Computed values

* Ag$_{2}$In$_{2}$TeSe$_{3}$ (space group Fmm2, No. 42): DFT (PBE) mean atomic volume 30.4 Å³/atom
* L12-ordered NiPt$_{3}$: WC net magnetization 0.00 μB/atom
* Al$_{2}$NP (space group P3m1, No. 156), +2.4% biaxial strain in the (10-10) plane: DFT (PBEsol) elastic strain energy 11.78 meV/atom, mean in-plane stress (negative in compression) 5.338 GPa
* AsI$_{3}$ (space group P6$_{3}$, No. 173), on the lattice of PI3: r2SCAN+D3(BJ) (remark: without LO-TO splitting) highest Γ-point phonon frequency 210 cm^-1 [measured: unstrained AsI3 (R-3): highest zone-centre phonon 216 cm⁻¹ (solid-state vibrational spectra)]
* MoN (space group P6$_{3}$/mmc, No. 194): PET-OMat-S (machine-learned potential) ΔE relative to the WC-type structure -79.87 meV/atom
* GeSi$_{2}$ (space group C2/m, No. 12), -4.5% biaxial strain in the (001) plane: SevenNet-0 (machine-learned potential) mean atomic volume 20.3 Å³/atom
* V2InC (space group P63/mmc): SevenNet-l3i5 (machine-learned potential) mean atomic volume 13.5 Å³/atom
* Cr$_{4}$SeTe$_{3}$ (space group P4mm, No. 99): LAK (remark: not the ground state) calculated bandgap energy 0.00 eV
* CsCl-type RuAl, +1% biaxial strain in the (111) plane: DFT (PBEsol) DOS within ~0.2 eV of E$_{F}$ 0.805 states/eV per atom, Fermi-surface average of v$_{F}$ 5.500 10⁵ m/s, elastic strain energy 3.498 meV/atom, mean in-plane stress (negative in compression) 4.319 GPa
* Ti$_{4}$TaC$_{5}$ (space group R$\bar{3}$m, No. 166): PET-OMat-S (machine-learned potential) (remark: without LO-TO splitting) highest Γ-point phonon frequency 696 cm^-1
* PbFe$_{2}$TiO$_{6}$ (space group R3, No. 146): DFT (PBE) net magnetization 0.00 μB/atom
* Si$_{2}$GeSn (space group R3m, No. 160): SevenNet-l3i5 (machine-learned potential) mean atomic volume 24.6 Å³/atom
* Sn2SSe3 (space group P-6m2), on the lattice of W2SSe3: PBE+D3(BJ) DOS within ~0.4 eV of E$_{F}$ 0.566 states/eV per atom
* Hf$_{2}$Se$_{3}$S, 2D slab: DFT (PBE) hole effective mass (harmonic mean over directions) 0.186 m_e
* ZnHgSSe (space group P3m1, No. 156): MACE-MPA-0 (machine-learned potential) mean atomic volume 25.3 Å³/atom
* K$_{3}$Cl$_{2}$Br (space group P$\bar{3}$m1, No. 164), +2% biaxial strain in the (0001) plane: PBE+D3(BJ) lowest zone-centre optic mode frequency (negative when imaginary) 82.73 cm^-1
* Rb$_{2}$Pd$_{3}$Se$_{4}$ (space group Fddd, No. 70), +0.5% uniaxial strain along [010]: HSE06 hybrid DFT calculated minimum vertical band gap 1.868 eV
* antiferroelectric orthorhombic PbHfO$_{3}$, +1% uniaxial strain along [010]: DFT (PBE) elastic strain energy 0.842 meV/atom, uniaxial stress σ (positive in tension) 2.054 GPa
* FeNbO$_{4}$ (space group Cmmm, No. 65), -1% biaxial strain in the (001) plane: DFT (PBEsol) (remark: not the ground state; doubtful) DOS within ~0.2 eV of E$_{F}$ 0.167 states/eV per atom, spin polarization P close to the Fermi level -29.92 %
* AlSb (space group F-43m), -1.6% uniaxial strain along [110]: PBE0 calculated minimum vertical band gap 2.746 eV [measured: unstrained AlSb (zincblende, F-43m): smallest direct gap 2.3 eV (295 K, critical point E0, electroreflectance)]
* BiSbSTe2, sheet, +4.5% biaxial strain in its plane: DFT (PBEsol) (remark: without LO-TO splitting) highest Γ-point phonon frequency 213 cm^-1
* MgV2O6 (space group C2/m): HSE03 calculated minimum vertical band gap 3.955 eV
* CaMg$_{2}$Sb$_{2}$ (space group P$\bar{3}$m1, No. 164), on the lattice of CaMg2Bi2: r2SCAN meta-GGA calculated minimum vertical band gap 1.866 eV
* Tl$_{2}$Ga$_{2}$S$_{3}$Se (space group Pm, No. 6): PBE+D3(BJ) (remark: doubtful: it includes the strain energy of another functional's geometry) ΔH$_{f}$ -0.41 eV/atom
* wurtzite CdTe (space group P6$_{3}$mc, No. 186): DFT (PBEsol) mean atomic volume 34.3 Å³/atom [measured: CdTe (F-43m): volume 34.01 Å³/atom (diffraction)]
* Ta$_{2}$Si (space group I4/mcm, No. 140), +2% biaxial strain in the (100) plane: DFT (PBEsol) electronic density of states at the Fermi level N(E$_{F}$) 0.512 states/eV per atom
* α-cristobalite SiO2 (space group P41212): PBE+D3 mean atomic volume 13.0 Å³/atom [measured: volume 14.40 Å³/atom (338 K, diffraction)]
* MoReTe4 (space group P-6m2), at 0.5 GPa: rVV10 mean atomic volume 26.5 Å³/atom
* HgZnSTe (space group R3m, No. 160): SevenNet-0 (machine-learned potential) (remark: without LO-TO splitting) highest Γ-point phonon frequency 252 cm^-1
* HfSnS$_{2}$Se$_{2}$ (space group P3m1, No. 156), -1.2% biaxial strain in the (0001) plane: PBE+D3(BJ) strain along the (0001) plane normal 0.677 %
* NiCuAl$_{2}$ (space group P$\bar{6}$m2, No. 187): DFT (PBE) lowest zone-centre optic mode frequency (negative when imaginary) 110.5 cm^-1
* InS (space group Fm$\bar{3}$m, No. 225): PBE+D3(BJ) DOS within ~0.2 eV of E$_{F}$ 0.493 states/eV per atom, Fermi-surface average of v$_{F}$ 7.711 10⁵ m/s